First-principles data

r2SCAN run on cubic Rh₃InH (space group Pm-3m, no. 221) finished: ρ = 11.28 g/cc, energy relative to the most stable decomposition products = -19 meV atom⁻¹, cohesive energy of the solid = 4.44 eV atom⁻¹, DOS at the Fermi level = 0.71 per eV per atom
r2SCAN run on orthorhombic Cs₄LuSc₃O₈ (space group P2₁2₁2₁, no. 19) finished: calculated band gap = 4.3 eV
HSE06 run on tetragonal CuAlSi₂As₄ (space group I-4, no. 82) finished: E_form = -0.2 eV atom⁻¹
r²SCAN+D4 run on demicheleite-(Cl) (BiSCl) finished: net spin moment = 0.0 μB/atom
r2SCAN run on tetragonal K₂PtH₄ (space group P4₂/mnm, no. 136) finished: electronic part of the relative permittivity at the r²SCAN level = 2.82
r2SCAN run on tetragonal SrAg₂GeS₄ (space group I-42m, no. 121) finished: average volume per atom = 23 Å³ per atom
HSE06 run on thortveitite-type Mg₂P₂O₇ finished: average volume per atom = 11 Å³ per atom; vs experiment: volume 10.69 Å³/atom (diffraction)
r²SCAN+rVV10 run on monoclinic RbSb₂ (space group C2/m, no. 12) finished: E_form = -0.4 eV atom⁻¹
HSE06 run on orthorhombic CsYZnSe₃ (space group Cmcm, no. 63) finished: net spin moment = 0.0 μB/atom
phonons alone in PBEsol, at 300 K run on tetragonal NbMo₂N (space group P4/nmm, no. 129) finished: electron mean free path λ (300 K) = 13.9 nm
r²SCAN+rVV10 run on delafossite LuAgO₂ (space group R-3m, no. 166) finished: calculated band gap = 2.5 eV
r2SCAN run on rhombohedral LaYS₂ (space group R-3m, no. 166) finished: net spin moment = 0.0 μB/atom
DD-r²SCANH with spin-orbit coupling run on SrTi2SnO6 (space group R3m) finished: calculated band gap = 2.9 eV
PBEsol run on orthorhombic Sr₂Au₃Ge₅ (space group Ibam, no. 72) finished: PBEsol orientation-averaged coefficient of linear thermal expansion α at 300 K in the full quasiharmonic approximation = 18.5 ppm/°C, PBEsol thermal expansion mode cancellation ratio −α_neg/α_pos at 300 K = 4 %
r2SCAN run on CaLu2O4 (space group Pnma) finished: ρ = 8.20 g/cc, energy relative to the most stable decomposition products = 32 meV atom⁻¹, cohesive energy of the solid = 6.80 eV atom⁻¹; vs experiment: density 8.09 g/cm³ (CaFe2O4 type, single crystal, X-ray diffraction)
r2SCAN run on cubic LiTcO₃ (space group Pm-3m, no. 221) finished: ρ = 4.58 g/cc, cohesive energy of the solid = 4.95 eV atom⁻¹, DOS at the Fermi level = 0.247 per eV per atom